## crocoite (PbCrO4)
r2SCAN meta-GGA results
formation energy: -1.76 eV per atom
observed: formation enthalpy = -930.9 kJ/mol (298.15 K)

## orthorhombic BiTaO4
r2SCAN meta-GGA results
remark: of the electrons alone, at long wavelengths
refractive index: 2.31
birefringence: 0.0633

## monteponite (CdO)
r²SCANh results
calculated least direct gap: 2.22 eV
observed: smallest direct gap = 2.3 eV (approximate)

## rock salt LiF
r²SCAN, Reuss's bound at 300 K results
bulk modulus: 66 GPa
observed: bulk modulus = 67 GPa (cubic, polycrystal, 293 K)

## CeRu2Si2 (I4/mmm)
HSEsol results
lattice constant a: 4.177 Å
lattice constant c: 9.695 Å
observed: a = 4.19, c = 9.78 Å

## GdB6 (Pm-3m)
PBE+D3 results
formation energy: -0.48 eV per atom

## rock salt BaSe
BEEF-vdW results
bulk modulus: 34 GPa
observed: bulk modulus = 39.6 GPa (298 K, isothermal)

## K2Mg(CO3)2 (R-3m)
LAK results
formation energy: -2.10 eV per atom

## diamond cubic Si
DFT-LDA results
TO phonon at Γ: 514 cm⁻¹
LO phonon at Γ: 514 cm⁻¹
observed: zone-centre TO phonon = 520.7 cm⁻¹ (substrate Raman peak), zone-centre LO phonon = 520 cm⁻¹ (Raman scattering)

## C14 ScMn2 (P63/mmc)
rVV10 results
lattice constant a: 4.894 Å
lattice constant c: 8.153 Å
observed: a = 5.033, c = 8.278 Å (MgZn2 type (C14))

## BaV2O5(SeO3) (Pnma), structure relaxed at the r²SCAN level
r²SCAN with independent particles and HSE06's gap, where absorption reaches 1 per μm results
remark: by direct transitions alone, 0.13 eV above the indirect gap
calculated optical gap: 3.38 eV
observed: band gap = 2.13 eV (powder, UV-vis diffuse reflectance)

## ScSI (Pmmn)
r2SCAN meta-GGA results
cohesive energy: 4.62 eV per atom

## Eu3Fe5O12 (Ia-3d)
HSEsol results
calculated least direct gap: 2.93 eV

## Rb2AgVS4 (Fddd)
revPBE results
lattice constant a: 5.921 Å
lattice constant b: 14.166 Å
lattice constant c: 24.632 Å
observed: a = 5.82, b = 13.359, c = 23.184 Å (diffraction, on the paper's own axes)

## cubic ZnSe
vdW-DF-cx results
isotropic shear modulus: 27.3 GPa
isotropic Young's modulus: 71.5 GPa
isotropic Poisson's ratio: 0.308
elastic constant C11: 84.4 GPa
elastic constant C12: 51.0 GPa
elastic constant C13: 51.0 GPa
observed: shear modulus = 29.1 GPa, Young's modulus = 70 GPa (polycrystal, CVD), Poisson's ratio = 0.29, C11 = 85.9 GPa (295 K, ultrasonic pulse echo), C12 = 49.8 GPa (cubic)

## Ca2N (R-3m)
revPBE+D3 results
bulk modulus: 38 GPa
observed: bulk modulus = 45 GPa (synchrotron powder XRD in a diamond-anvil cell at room temperature)

## claudetite (As2O3) (P21/c)
HSE06 hybrid DFT results
calculated band gap: 5.39 eV
observed: band gap = 4.0 eV (monoclinic)

## green phase BaDy2CuO5
B3LYP results
lattice constant a: 12.261 Å
lattice constant b: 5.707 Å
lattice constant c: 7.273 Å
observed: a = 12.206, b = 5.673, c = 7.136 Å (diffraction, on the paper's own axes)

## demicheleite-(Br) (BiSBr) (Pnma)
DFT-LDA results
lattice constant a: 7.982 Å
lattice constant b: 3.998 Å
lattice constant c: 9.568 Å
observed: a = 8.02, b = 4.01, c = 9.7 Å (diffraction, on the paper's own axes)

## L21-Ni2TiAl
r2SCAN meta-GGA results
formation energy: -0.64 eV per atom

## Cd4As2Br3 (Pa-3)
DFT (PBE) results
formation energy: -0.52 eV per atom

## berthierite (FeSb2S4) (Pnma)
BLYP results
remark: it relaxed far from the starting structure
lattice constant a: 12.440 Å
lattice constant b: 3.980 Å
lattice constant c: 22.373 Å
observed: a = 11.423, b = 3.765, c = 14.174 Å (diffraction, on the paper's own axes)

## 3C-GaP, structure relaxed at the r²SCAN level
r²SCAN with independent particles and HSE06's gap, at 589 nm results
refractive index: 3.24
birefringence: 0.000
observed: refractive index = 3.31 (visible)

## CsErZnTe3 (Cmcm)
PBE0 results
remark: 4f levels left out
calculated least direct gap: 2.80 eV
observed: band gap = 2.12 eV (orthorhombic, approximate)